Calculated properties

PBEsol gives cubic In in Im-3m a density of states within about 0.4 eV of the Fermi level of 0.459 states/eV per atom.
PBEsol predicts that Pt_Ni (next to 3 Si) in hexagonal Ni₇Si₄ in P-6m2 (1-in-21 replacement) has a density of states within about 0.4 eV of the Fermi level of 0.491 states/eV per atom.
PBEsol predicts that Se_Te (next to 1 La and 4 Lu) in a sheet of LuLaTe₆ (8.33% Se-doped, at an in-plane biaxial strain of +2.4%) has a density of states within about 0.4 eV of the Fermi level of 0.295 states/eV per atom.
r2SCAN gives neutral V_Co (site 4 of 5) in monoclinic Co₅Pd in Cm (simulation box of 36 atoms) a density of states within about 0.4 eV of the Fermi level of 0.836 states/eV per atom, a spin polarisation near the Fermi level of -68.21 %, a net spin moment of the cell of 54 μB and a largest spin moment on one atom of 2.001 μB.
AM05 predicts that Ge_Si in rhombohedral ZnSiSb₂ in R3m (1-in-13 replacement) has a density of states within about 0.4 eV of the Fermi level of 0.225 states/eV per atom.
r2SCAN gives HfTiSi4 in P-1 a density of states within about 0.4 eV of the Fermi level of 0.242 states/eV per atom.
PBE gives MgCu2-type LaAl₂ a density of states within about 0.4 eV of the Fermi level of 0.594 states/eV per atom.
PBE gives neutral V_Zr in monoclinic ZrGa₃ in C2/m (simulation box of 32 atoms) a density of states within about 0.4 eV of the Fermi level of 0.314 states/eV per atom.
r2SCAN gives tetragonal AuPb₂ in I4/mcm a density of states within about 0.4 eV of the Fermi level of 0.375 states/eV per atom.
PBE+D3 gives Ge_P (4-fold site) in monoclinic AlB₂P₂As in Cm (+3% biaxial strain in the (10-10) plane (indexed on the ordered cell), 1 in 8) a density of states within about 0.4 eV of the Fermi level of 0.181 states/eV per atom.
PBEsol predicts that Hf2TiNb2C2N3 in Imm2 has a density of states within about 0.4 eV of the Fermi level of 0.379 states/eV per atom and an energy of mixing from Ti3Nb2C2N3 and Hf3Nb2C2N3 in the Imm2 structure of 7.079 meV/atom.
PBE predicts that Fe_Ta in a sheet of TaS₂ (1-in-12 replacement) (remark: doubtful) has a density of states within about 0.4 eV of the Fermi level of 0.322 states/eV per atom.
RPBE predicts that cubic CoS₂ in Pa-3 has a density of states within about 0.4 eV of the Fermi level of 0.486 states/eV per atom, a spin polarisation near the Fermi level of 45.70 % and a largest spin moment on one atom of 0.820 μB. Experimentally, CoS2 (Pa-3) has an ordered moment of 0.85 μB (for Co, neutron diffraction).
PBE gives Ga_Al (6-fold site) in δ-Al₃Ni₂ (1-in-18 replacement) a density of states within about 0.4 eV of the Fermi level of 0.293 states/eV per atom.
PBEsol predicts that neutral V_Si (site 2 of 4) in triclinic CoNiSi₄ in P-1 (simulation box of 36 atoms) has a density of states within about 0.4 eV of the Fermi level of 0.268 states/eV per atom.
PBE gives Ge_Si (next to 1 Mo, 5 Si and 4 W) in orthorhombic ordered W₀.₇₅Mo₀.₂₅Si₂ in Pmmm (1-in-16 replacement) a density of states within about 0.4 eV of the Fermi level of 0.148 states/eV per atom.